Calculated properties

| Compound | Symmetry | Case | expt. | Functional | Volume [Å^3/atom] |
|---|---|---|---|---|---|
| CdSeO$_4$ | Pmn2$_1$ | - | - | r²SCAN+rVV10 | 13.2 |
| Ca2NiWO6 | P21/c | - | volume 11.50 Å³/atom (diffraction) | r²SCAN+U | 11.5 |
| Y$_3$PtO | Cmcm | - | - | r²SCAN | 20.7 |
| Sr2GaGeN | P21/m | - | - | r²SCAN | 23.4 |
| ordered MgSe$_{0.8}$S$_{0.2}$ | Immm | - | - | r²SCAN | 19.9 |
| V$_6$AlSn | Pm$\bar{3}$ | spin-paired calculation | - | r²SCAN | 14.4 |
| NaLiGa2Si4O12 | C2 | - | - | r²SCAN | 10.3 |
| Ca$_2$RhPtP$_2$ | Pmc2$_1$ | - | - | r²SCAN | 17.6 |
| Ti$_3$Nb$_2$Ge$_3$ | P6$_3$/mcm | - | - | r²SCAN | 16.8 |
| Ag3Cd2 | C2/m | - | - | r²SCAN | 18.4 |
| perovskite CaNbO$_3$ | - | - | - | PBEsol | 12.1 |
| Sc$_4$AsTe$_3$ | Cmmm | - | - | r²SCAN+rVV10 | 24.1 |
| D03 Fe$_3$Co | Fm$\bar{3}$m | - | - | r²SCAN | 11.4 |
| Zr$_2$CoCuSn$_2$ | I$\bar{4}$2d | - | - | r²SCAN | 19.4 |
| Li$_7$W$_5$O$_{16}$ | Cm | - | - | r²SCAN | 10.6 |
| BiNiTe | Pmn2$_1$ | - | - | PBEsol | 22.6 |
| NaGe$_3$SbTe$_5$ | R3m | - | - | r²SCAN+rVV10 | 28.5 |
| CuAlTeSe | Cc | - | - | HSEsol | 23.9 |
| ThPt$_2$ | I4/mmm | - | - | r²SCAN | 21.1 |
| PbGeS$_2$ | Pmc2$_1$ | - | - | r²SCAN+rVV10 | 23.1 |
| Ti2NbSn | Cmcm | - | - | PBEsol | 17.5 |
| Sr$_2$Cu$_2$HfSe$_5$ | C2/m | - | - | r²SCAN | 23.4 |
| Zr$_3$O$_3$N$_2$ | Cmcm | - | - | HSE06 | 14.2 |
| B2 MgO | - | - | MgO (Fm-3m): volume 9.44 Å³/atom (diffraction) | r²SCAN | 9.1 |
| Sr$_2$In$_2$S$_5$ | P$\bar{3}$m1 | - | - | r²SCAN+rVV10 | 26.9 |
| ordered BaGe$_{0.5}$Si$_{1.5}$O$_5$ | P2$_1$ | - | - | r²SCAN | 15.4 |
| HfTe4 | P4/mcc | - | - | HSE06 | 31.8 |
| AgAlSnSe4 | I-4 | - | - | r²SCAN+rVV10 | 26.7 |
| defect chalcopyrite ZnGa$_2$Te$_4$ | I$\bar{4}$ | - | - | HSEsol | 29.6 |
| Hf$_2$NbTc$_3$ | P4/mmm | - | - | r²SCAN+rVV10 | 16.6 |
| ScGa$_2$ | Cmmm | - | ScGa2 (Imma): volume 18.06 Å³/atom (diffraction) | r²SCAN | 17.7 |
| Ca2Rh3Ge | R-3m | - | - | r²SCAN | 17.6 |